{"compound": "MnCo4Ga3", "space_group": "R-3m", "system": "-1.2% biaxial strain in the (0001) plane", "method": "r2SCAN", "magnetic moment [μB/atom]": 0.7}
{"compound": "ZnGa2GeN4", "space_group": "Pm", "method": "optB86b-vdW", "V/N [A^3/atom]": 12}
{"compound": "ordered Ta0.5Nb0.5CoSi", "space_group": "P-4m2", "method": "TASK", "remark": "doubtful", "hole effective mass (harmonic mean over directions) [mₑ]": 0.599}
{"compound": "Ti2PtNiGe2", "space_group": "P-4m2", "method": "PET-OMat-S (machine-learned potential)", "VRH shear modulus G [GPa]": 68.57, "VRH-averaged elastic modulus E [GPa]": 177.2, "elastic stiffness constant C11 [GPa]": 236.3, "elastic stiffness constant C12 [GPa]": 73.15, "elastic stiffness constant C13 [GPa]": 110.2, "elastic stiffness constant C33 [GPa]": 223.8}
{"compound": "ordered HfS0.5Se1.5", "space_group": "Pm", "method": "rVV10", "theoretical direct band gap [eV]": 0.701, "measured": "HfS0.5Se1.5 (alloy, P-3m1): band gap 1.35 eV (300 K, optical absorption edge)"}
{"compound": "SrRhSn", "space_group": "P4/nmm", "method": "r2SCAN", "lowest Γ-point phonon frequency excluding acoustic modes (imaginary reported as negative) [cm^-1]": 80.37}
{"compound": "LiBeP", "space_group": "R-3m", "method": "evGW@r²SCAN", "theoretical band gap [eV]": 2.2}
{"compound": "Mg4LaCd", "space_group": "P4/mmm", "method": "r2SCAN", "unit-cell parameter a [angstrom]": 3.539, "length of lattice vector c [angstrom]": 11.81, "theoretical density [g cm⁻³]": 3.912, "mean NN distance [angstrom]": 3.117}